## PbSiC$_2$ in #160
GGA-PBE results
ρ: 7.490 g/cm3
mean distance to the closest neighbouring atom: 1.983 angstrom
lattice parameter a: 3.419 angstrom
cell parameter along the c axis: 17.04 angstrom
avg. NN distance at the Pb site (4 neighbors): 2.230 angstrom

## rocksalt scandium(III) nitride
HSE06 results
remark: doubtful: the step to a band edge, which was taken from another method's bands, may not hold here
calculated E$_g$: 0.88 eV
experiment: band gap 1.2 eV (rock salt, ARPES)

## cadmium platinum chloride CdPtCl$_6$ in #148
GGA-PBE results
Voigt–Reuss–Hill shear modulus: 15.47 GPa
E$_{VRH}$: 40.77 GPa
elastic constant C$_{11}$: 53.31 GPa
elastic constant C$_{12}$: 22.19 GPa
elastic constant C$_{13}$: 30.86 GPa

## iron cobalt boride FeCoB$_2$ in #11, (010) plane strained biaxially by +2.4%
GGA-PBEsol results
largest atomic spin magnetic moment: 0.973 μB
mean in-plane stress σ$_∥$ (positive = tensile): 9.232 GPa

## vacancy-ordered double perovskite cesium chlorostannate, uniaxial strain ∥ [001]: +0.8%
WC results
calculated direct gap E$_g$,dir: 2.593 eV
experiment: unstrained Cs2SnCl6 (vacancy-ordered double perovskite, Fm-3m): band gap 3.9 eV

## BST 50/50 in #38, (001) plane strained biaxially by -2.4%
SevenNet-l3i5+D3(BJ) (machine-learned potential) results
remark: without LO-TO splitting
top zone-centre optical mode: 790 cm-1

## Nb8C5N in Cmmm, -1% biaxial strain in the (010) plane
LDA results
average volume per atom: 11.9 Å^3/atom

## iron tantalum niobium oxide Fe$_2$TaNbO$_8$ in #44
SCAN results
remark: not the ground state; doubtful: it includes the strain energy of another functional's geometry
ΔE$_f$: -2.39 eV per atom

## cubic perovskite CsCdF3 in Pm-3m
GW (G0W0 from PBE) results
calculated E$_g$: 6.01 eV

## TaNbCN in #6
GGA-PBEsol results
density of electronic states g(E) within roughly 0.2 eV on either side of the Fermi level: 0.592 states/eV per atom

## LuSeF in #166
SevenNet-l3i5 (machine-learned potential) results
average volume per atom: 20.2 Å^3/atom

## WMoN2 in Pmm2
GGA-PBEsol results
remark: doubtful: the average over energy may be far from the value at the Fermi level itself, and can even change the other way
density of electronic states g(E) within roughly 0.2 eV on either side of the Fermi level: 0.509 states/eV per atom

## cadmium magnesium oxide CdMg$_3$O$_4$ in #8
PBE0@PBE results
calculated E$_g$: 4.21 eV

## Ga2B3P5 in Imm2, +1.2% uniaxial strain along [001]
GGA-PBEsol results
d$_{max}$ from P to its first coordination shell: 2.050 angstrom
mean transverse normal strain: -0.292 %

## Be3SbBi in Pmm2
GGA-PBE results
density of electronic states g(E) within roughly 0.2 eV on either side of the Fermi level: 0.118 states/eV per atom

## Hf$_3$ZrC$_2$N$_2$ in #139, (001) plane strained biaxially by -0.75%
r²SCAN results
average volume per atom: 12.0 Å^3/atom